Computed values

| compound | symmetry | system | functional | remark | result | lab value |
|---|---|---|---|---|---|---|
| hexagonal chromium disilicide | - | +3% uniaxial strain along [0001] | DFT (PBE) | - | lowest zone-center optical phonon frequency (negative if imaginary) 199.3 cm-1 | - |
| NiAuSn8 | C222 | +2% biaxial strain in the (001) plane | DFT (PBEsol) | - | a 6.528 Å; lattice parameter b 11.66 Å; lattice parameter c 6.338 Å; density 8.301 g/cm3; average nearest-neighbor distance 2.727 Å; shortest center-to-vertex distance in the Au coordination polyhedron 2.865 Å | - |
| ordered Hf0.5Zr0.5O2 | Pban, no. 50 | - | DFT (PBEsol) | without LO-TO splitting | ω_max(Γ) 711 cm-1 | - |
| Ge2TaAsTe5 | P3m1, no. 156 | - | r2SCAN+rVV10 | doubtful: it includes the strain energy of another functional's geometry | formation enthalpy 0.0 eV atom⁻¹ | - |
| BaCdAsF | P4/nmm, no. 129 | +2% uniaxial strain along [001] | DFT (PBEsol) | - | average transverse strain -0.503 % | - |
| Ba3NiNb2O9 | P-3m1 | - | DFT (r2SCAN) | - | largest single-site spin moment (m_max) 1.700 Bohr magnetons | ordered moment 1.81 μB (for Ni, 2 K, neutron powder diffraction) |
| ZnSnN2 | R3m | - | DFT (PBE) | - | volume per atom 14 A^3/atom | - |
| HfRhGe | P-62m, no. 189 | +0.75% biaxial strain in the (0001) plane | DFT (r2SCAN) | - | calculated energy gap 0.0 eV | - |
| AgPO3 | Fd-3m | - | DFT (PBE) | - | Poisson's ratio (Voigt–Reuss–Hill average) 0.316; polycrystalline P-wave velocity 7.058 km s⁻¹; S-wave velocity of the polycrystalline material 3.658 km s⁻¹; Debye temperature from elastic constants 565.4 K | - |
| ZrNbF6 | I4/mmm | on the lattice of ZrVF6 | DFT (PBE) | doubtful | density of electronic states g(E) within roughly 0.4 eV on either side of the Fermi level 0.763 states/eV per atom | - |
| LaBi2FeO6 | R3, no. 146 | at 5 GPa | LAK | doubtful | hole conductivity effective mass (directional harmonic mean) 2.161 m0 | - |
| Zr2Ni | I4/mcm | - | SevenNet-l3i5 (machine-learned potential) | - | volume per atom 19 A^3/atom | volume 18.47 Å³/atom (diffraction) |